Computed values

With MACE-MPA-0 (machine-learned potential), we obtain for K₂O₆TeTi (#225) a longitudinal speed of sound in a polycrystal of 7.728 km/s, a transverse speed of sound in a polycrystal of 4.650 km/s and an elastic Debye temperature of 661.7 K.

Calculations on BaO₈SrY₄ (#216) with GAM yield a longitudinal speed of sound in a polycrystal of 5.626 km/s, a transverse speed of sound in a polycrystal of 2.791 km/s and an elastic Debye temperature of 358.2 K.

Calculations on N₈Si₅Sn (#6) with PET-MAD-S 1.6 (machine-learned potential) yield a longitudinal speed of sound in a polycrystal of 9.019 km/s, a transverse speed of sound in a polycrystal of 4.940 km/s and an elastic Debye temperature of 730.8 K.

Calculations on MgNSr₃ (#221) with PET-MAD-S 1.6 (machine-learned potential) yield a longitudinal speed of sound in a polycrystal of 4.476 km/s, a transverse speed of sound in a polycrystal of 2.626 km/s and an elastic Debye temperature of 277.7 K.

With GGA-PBEsol, we obtain for InP (#136) a longitudinal speed of sound in a polycrystal of 4.447 km/s, a transverse speed of sound in a polycrystal of 2.165 km/s and an elastic Debye temperature of 242.0 K. In experiments on InP (F-43m), the longitudinal speed of sound is 5.13 km/s and the transverse speed of sound is 3.1 km/s. In experiments on InP (zincblende, F-43m), the Debye temperature is 321 K (300 K).

Calculations on AgNi₄W (#216) with SevenNet-0 (machine-learned potential) yield a longitudinal speed of sound in a polycrystal of 4.979 km/s, a transverse speed of sound in a polycrystal of 2.175 km/s and an elastic Debye temperature of 314.4 K.

Calculations on Ni₅Tl (#65) with GGA-PBEsol yield a longitudinal speed of sound in a polycrystal of 4.898 km/s, a transverse speed of sound in a polycrystal of 2.400 km/s and an elastic Debye temperature of 350.0 K.

With PET-OMat-S (machine-learned potential), we obtain for AuCu₄In (#216) a longitudinal speed of sound in a polycrystal of 3.689 km/s, a transverse speed of sound in a polycrystal of 1.571 km/s and an elastic Debye temperature of 216.8 K.

With DFT-LDA, we obtain for GeS₈Sn₃ (#5) (remark: doubtful: it relaxed to a cell whose proportions differ from the given one's by over 8%) a longitudinal speed of sound in a polycrystal of 3.271 km/s, a transverse speed of sound in a polycrystal of 1.870 km/s and an elastic Debye temperature of 213.6 K.

With PET-OMAD-S (machine-learned potential), we obtain for MoRuW₂ (#225) a longitudinal speed of sound in a polycrystal of 5.059 km/s, a transverse speed of sound in a polycrystal of 2.236 km/s and an elastic Debye temperature of 304.1 K.

With PET-OMAD-S (machine-learned potential), we obtain for VMo (Pm-3m) a longitudinal speed of sound in a polycrystal of 5.698 km/s, a transverse speed of sound in a polycrystal of 2.417 km/s and an elastic Debye temperature of 337.6 K.

With r²SCAN, we obtain for BeP₃SbSi₂Zn (#1) a longitudinal speed of sound in a polycrystal of 6.659 km/s, a transverse speed of sound in a polycrystal of 3.996 km/s and an elastic Debye temperature of 488.3 K.

Calculations on Cu₂LiSi (#225) (at 20 GPa) with PET-OMAD-S (machine-learned potential) yield a longitudinal speed of sound in a polycrystal of 6.712 km/s, a transverse speed of sound in a polycrystal of 3.415 km/s and an elastic Debye temperature of 528.6 K.

With PET-OMat-S+D3(BJ) (machine-learned potential), we obtain for B₆PSb₅ (#157) a longitudinal speed of sound in a polycrystal of 6.311 km/s, a transverse speed of sound in a polycrystal of 3.945 km/s and an elastic Debye temperature of 507.5 K.

Calculations on CrNi₈V (#83) with HSE yield a longitudinal speed of sound in a polycrystal of 6.245 km/s, a transverse speed of sound in a polycrystal of 3.109 km/s and an elastic Debye temperature of 473.0 K.

Calculations on fluorite-type Al₂Cu with r²SCAN yield a longitudinal speed of sound in a polycrystal of 6.799 km/s, a transverse speed of sound in a polycrystal of 3.927 km/s and an elastic Debye temperature of 518.4 K. Experimentally, Al2Cu (I4/mcm) has a Debye temperature of 402 K (single crystal, from elastic constants, pulse-echo-overlap elastic constants at 4.2 K).

With EAM (force field), we obtain for AgCu₄Ti (#216) a longitudinal speed of sound in a polycrystal of 4.639 km/s, a transverse speed of sound in a polycrystal of 2.395 km/s and an elastic Debye temperature of 332.3 K.

With SevenNet-0 (machine-learned potential), we obtain for AlCa₂O₆Ta (#225) a longitudinal speed of sound in a polycrystal of 7.449 km/s, a transverse speed of sound in a polycrystal of 4.184 km/s and an elastic Debye temperature of 612.4 K.

With GGA-PBEsol, we obtain for Y2ZnAl (P4/mmm) a longitudinal speed of sound in a polycrystal of 4.941 km/s, a transverse speed of sound in a polycrystal of 2.860 km/s and an elastic Debye temperature of 335.9 K.

With GGA-PBEsol, we obtain for Al₃Ge₂In₃Sc₃Sn (#2) a longitudinal speed of sound in a polycrystal of 4.683 km/s, a transverse speed of sound in a polycrystal of 2.524 km/s and an elastic Debye temperature of 311.5 K.

Calculations on As₂BaMg₂Sb₂Sr₃ (#8) with HISS yield a longitudinal speed of sound in a polycrystal of 4.047 km/s, a transverse speed of sound in a polycrystal of 2.361 km/s and an elastic Debye temperature of 244.3 K.

With MACE-MPA-0+D3(BJ) (machine-learned potential), we obtain for LiNiPbSc (#216) a longitudinal speed of sound in a polycrystal of 4.838 km/s, a transverse speed of sound in a polycrystal of 2.848 km/s and an elastic Debye temperature of 376.1 K.

With GGA-PBEsol, we obtain for MgSrTl₂ (#225) a longitudinal speed of sound in a polycrystal of 2.687 km/s, a transverse speed of sound in a polycrystal of 1.388 km/s and an elastic Debye temperature of 153.4 K.

With GGA-PBEsol, we obtain for Ga₃InSc₄Sr₄ (#107) a longitudinal speed of sound in a polycrystal of 3.985 km/s, a transverse speed of sound in a polycrystal of 2.216 km/s and an elastic Debye temperature of 240.3 K.